Simulation summary

Compound; Space group; Case; Theory; Unit cell dimension a [angstrom]; Lattice constant c [angstrom]; Crystal density [g/cm3]; Mean nearest-neighbor separation [angstrom]; Minimum distance from Si to its nearest neighbors [angstrom]; Maximum first-shell Si–neighbour separation r_max [angstrom]; measured
akimotoite (MgSiO3); R-3; -3% biaxial strain in the (0001) plane; PBE; 4.653; 13.92; 3.834; 1.806; 1.763; 1.825; "unstrained MgSiO3 (R-3): a = 4.728, c = 13.558 Å (single crystal, single-crystal X-ray diffraction); unstrained MgSiO3 (akimotoite, R-3): density = 3.8 g/cm³"